DFT results

DFT (PBE) predicts that GaInSb₂ (space group C2/m) has an E_form of 0.02 eV/atom.
DFT (PBEsol) predicts that Mn3Fe3Ge2 (space group R-3m) (remark: doubtful) has an E_form of -0.16 eV/atom.
DFT (PBEsol) gives Sn2SiGeTe8 (space group Pmmm) an E_form of 0.19 eV/atom.
PW91 gives SrLaCoO₄ (space group Cmcm) (remark: doubtful) an E_form of -2.55 eV/atom.
revTPSS predicts that BaHfInSi2 (space group Cmmm) (remark: doubtful: it includes the strain energy of another functional's geometry) has an E_form of -0.30 eV/atom.
DFT (LDA) gives PbZn₂SeTe₂ (space group Imm2) an E_form of -0.21 eV/atom.
DFT (PBE) gives SiGeO4 (space group Pmn21) an E_form of -2.09 eV/atom.
PW91 predicts that TiNb₃Co₈ (space group P4̄m2) (remark: doubtful: it includes the strain energy of another functional's geometry) has an E_form of -0.19 eV/atom.
DFT (PBE) gives Sr₂ScNbO₆ (space group I4/mmm) (remark: doubtful: it includes the strain energy of another functional's geometry) an E_form of -3.05 eV/atom.
DFT (LDA) predicts that BiNbTe4 (space group P-6m2) has an E_form of -0.14 eV/atom.
DFT (LDA) gives 2H-tantalum disulfide (remark: doubtful: it includes the strain energy of another functional's geometry) an E_form of -1.23 eV/atom. In the lab, it shows a formation enthalpy of -354 kJ/mol (powder, Kubaschewski's thermochemical tables).
DFT (PBEsol) gives NiCuIn (space group P3m1) an E_form of -0.03 eV/atom.
r²SCAN+rVV10 gives Be₃ZnO₄ (space group I4̄2m) an E_form of -2.60 eV/atom.
DFT (PBEsol) gives PbZnSSe (space group P4/mmm) an E_form of -0.35 eV/atom.
DFT (PBEsol) predicts that MgSnPAs (space group R3m) has an E_form of -0.17 eV/atom.
SevenNet-l3i5 (machine-learned potential) predicts that InGa₃O₆ (space group R32) has an E_form of -1.71 eV/atom.
DFT (LDA) predicts that SnGe₂S₃ (space group I4/mmm) has an E_form of -0.36 eV/atom.
DFT (PBEsol) gives MnCoAlSn (space group F4̄3m) (remark: doubtful: it includes the strain energy of another functional's geometry) an E_form of 0.17 eV/atom.
DFT (PBEsol) gives Li₂NbBiO₆ (space group R3̄) an E_form of -1.91 eV/atom.
DFT (r2SCAN) predicts that YScAlN₃ (space group Imm2) (remark: doubtful: it includes the strain energy of another functional's geometry) has an E_form of -1.67 eV/atom.
DFT (r2SCAN) gives β1-NiZn (space group P4/mmm) (remark: doubtful: it includes the strain energy of another functional's geometry) an E_form of -0.24 eV/atom.
DFT (PBEsol) predicts that lead iron tantalate (Pb₂FeTaO₆) (space group P4/mmm) (remark: not the ground state) has an E_form of -1.81 eV/atom.
DFT (r2SCAN) predicts that NbVN₂ (space group P6̄) (remark: doubtful: it includes the strain energy of another functional's geometry) has an E_form of -1.32 eV/atom.
MACE-MPA-0 (machine-learned potential) predicts that Bi2RuTiO6 (space group R-3) has an E_form of -1.70 eV/atom.
DFT (PBE) gives AgIn (space group R3̄m) an E_form of 0.02 eV/atom.
DFT (PBEsol) predicts that TaVSe₅ (space group Pm) has an E_form of -0.36 eV/atom.
PET-OMat-S (machine-learned potential) predicts that CuAu-I ordered InGaAs₂ (space group P4̄m2) has an E_form of -0.26 eV/atom.
DFT (PBEsol) gives manganese selenide (MnSe) (space group R3̄m) an E_form of -0.30 eV/atom. In experiments on MnSe (α, Fm-3m), the formation enthalpy is -177.9 kJ/mol, or -0.9219 eV/atom (298 K).
DFT (r2SCAN) gives RuIrSi₄ (space group R3̄m) (remark: doubtful: it includes the strain energy of another functional's geometry) an E_form of -0.39 eV/atom.
r²SCAN+rVV10 gives Hf₄Se₃S₅ (space group Cm) an E_form of -1.75 eV/atom.
DFT (PBEsol) predicts that SbSc₃O₆ (space group R3) has an E_form of -2.99 eV/atom.
MACE-MPA-0 (machine-learned potential) predicts that SrGeCO (space group P3m1) has an E_form of -0.13 eV/atom.